First-principles data

- W2CuAl5 (P4/mmm, tetragonal), under uniaxial strain of -0.8% in the [100] direction: PBE volume per atom 14.8 Å³ per atom
- ordered W0.25Mo0.75S2 (Pmm2, orthorhombic), under biaxial strain of -3% in the (010) plane: PBE+D3(BJ) ΔE vs. the undeformed cell 30.46 meV atom⁻¹, mean in-plane normal stress in the tension-positive convention -9.666 GPa
- CsRbCd2F6 (Fm-3m, cubic), under uniaxial strain of +2% in the [111] direction, other dimensions fixed: PBE average nearest-neighbor distance ⟨d_NN⟩ 2.466 angstrom, minimum distance from F to its nearest neighbors 2.282 angstrom, longest F–neighbour distance in the first coordination sphere 2.282 angstrom
- K (Im-3m, cubic): PET-OMAD-S (machine-learned potential) volume per atom 70.6 Å³ per atom; vs expt.: volume 75.62 Å³/atom (diffraction)
- NbTeF2 (P4/mmm, tetragonal), under biaxial strain of +3.6% in the (001) plane: MACE-MPA-0 (machine-learned potential) ΔE vs. the undeformed cell 34.89 meV atom⁻¹, mean in-plane normal stress in the tension-positive convention 6.170 GPa
- GeSi5 (P3m1): PBEsol computed band gap 0.43 eV
- ordered Sb2Se0.5S0.5 (P-3m1, trigonal), fixed Bi4SeS cell: rev-vdW-DF2 (remark: doubtful) average DOS within approximately ±0.4 eV of the Fermi level 0.471 states/eV per atom
- ordered In0.5Ga0.5Te (R-3m, rhombohedral): PBEsol heat of formation -0.28 eV/atom
- Li7Ni9Sb8 (Fm-3m, cubic): PBE heat of formation -0.38 eV/atom
- Cs2SnI6 (Fm-3m, cubic), under biaxial strain of -1% in the (001) plane: PET-MAD-S 1.6+D3(BJ) (machine-learned potential) volume per atom 42.6 Å³ per atom; vs expt.: unstrained Cs2SnI6 (Fm-3m): volume 43.67 Å³/atom (293 K, diffraction)
- β-FeB: BLYP magnetic moment per atom 0.56 μB per atom; vs expt.: saturation moment per atom 0.56 μB (extrapolated to 0 K)
- SnMoS4 (P-6m2, hexagonal): PBE+D3(BJ) (remark: without LO-TO splitting) highest Γ-point phonon frequency 426 cm⁻¹
- HfZrCN (R3m, rhombohedral), under biaxial strain of -0.75% in the (0001) plane: PBEsol unit cell dimension a 3.218 angstrom, c 15.98 angstrom, crystallographic density D_x 10.29 g cm⁻³, average nearest-neighbor distance ⟨d_NN⟩ 2.274 angstrom, minimum distance from Zr to its nearest neighbors 2.290 angstrom, longest Zr–neighbour distance in the first coordination sphere 2.309 angstrom
- HfGe2TiO8 (Pmm2, orthorhombic), under uniaxial strain of +2% in the [010] direction: PBE+D3(BJ) electron effective mass 0.39 m_0
- RbLiSO4 (P6_3, hexagonal): PBE heat of formation -1.92 eV/atom
- ordered Cd0.2Hg0.8S (Imm2, orthorhombic): r2SCAN B_0 59 GPa
- PbTi2SnO6 (P4/mmm, tetragonal): LDA (remark: doubtful) hole eff. mass (directional harmonic avg.) 0.402 m_0
- hexagonal WC (P-6m2): LDA volume per atom 10.1 Å³ per atom; vs expt.: volume 10.38 Å³/atom (diffraction)
- Zn2AsBr (P2, monoclinic), under biaxial strain of +0.8% in the (001) plane: HSE06@PBE computed E_g^dir 1.195 eV
- SrLaZnSbO6 (F-43m, cubic): r2SCAN electron effective mass 0.29 m_0
- stannite Cu2HgSnSe4 (I-42m), +3% uniaxial strain along [001]: PBEsol (remark: doubtful) σ (uniaxial, tension positive) 1.026 GPa
- Ta2VMn (P2/m, monoclinic), under biaxial strain of +1% in the (001) plane: LDA average DOS within approximately ±0.2 eV of the Fermi level 0.905 states/eV per atom, mean carrier speed at the Fermi energy 4.059 10⁵ m/s, ΔE vs. the undeformed cell 2.551 meV atom⁻¹, mean in-plane normal stress in the tension-positive convention 3.085 GPa
- ScIn2AlO6 (R3, rhombohedral): SevenNet-l3i5 (machine-learned potential) G_H 72.02 GPa, VRH Young's modulus 189.4 GPa, elastic stiffness constant C11 295.5 GPa, elastic stiffness constant C12 151.9 GPa, elastic stiffness constant C13 106.5 GPa, elastic stiffness constant C33 234.7 GPa
- NaCuO (I4/mmm, tetragonal), under biaxial strain of +1% in the (001) plane: PBEsol electron effective mass 0.59 m_0
- Ga7As6Sb (I-4m2, tetragonal): GFN1-xTB (tight binding) volume per atom 24.8 Å³ per atom
- Ag2In2Si (Cm, monoclinic): PBE average DOS within approximately ±0.2 eV of the Fermi level 0.366 states/eV per atom
- PbBr2 (P4_2/mnm, tetragonal), under biaxial strain of +1% in the (001) plane: PBEsol computed E_g^dir 2.550 eV; vs expt.: unstrained PbBr2 (Pnma): band gap 4.1 eV (8 K, two-photon excitation spectroscopy)
- LiCoO2 (P4/mmm, tetragonal): PBE crystallographic density D_x 4.944 g cm⁻³, average nearest-neighbor distance ⟨d_NN⟩ 1.889 angstrom, unit cell dimension a 2.950 angstrom, c 3.778 angstrom, shortest Co–X distance (X any atom) 1.889 angstrom; vs expt.: LiCoO2 (R-3m): density 5.1 g/cm³
- Fe4CoNi (Pm), +2.25% shear strain between [100] and [010]: vdW-DF-C09 average DOS within approximately ±0.2 eV of the Fermi level 0.930 states/eV per atom, degree of spin polarisation around E_F -36.67 %, largest local spin magnetic moment μ_spin 2.514 μ_B
- ordered GaSe0.5S0.5 (P-6m2, hexagonal): PBE+D3(BJ) volume per atom 22.9 Å³ per atom
- ordered Si2.5Ge0.5N4 (Pm, monoclinic), under uniaxial strain of +1.5% in the [100] direction: PBEsol volume per atom 10.9 Å³ per atom
- ordered PbS0.25Se0.75 (Pmm2, orthorhombic), space group Pmm2 prior to optimization: LDA volume per atom 26.4 Å³ per atom